Calculated properties

manganese bromide MnBr₂ (space group C2/m), (001) in-plane biaxial strain of +1.6%, no out-of-plane cell relaxation by MS2 → calculated band gap 2.67 eV; vs experiment: MnBr2 (P-3m1): band gap 5.1 eV (film, 2 layers, 1.7 K, scanning tunnelling spectroscopy)
cesium lithium zinc fluoride CsLiZnF₄ (space group P4/mmm), at 6 GPa by PBE+D3 → volume 14.7 Å³/atom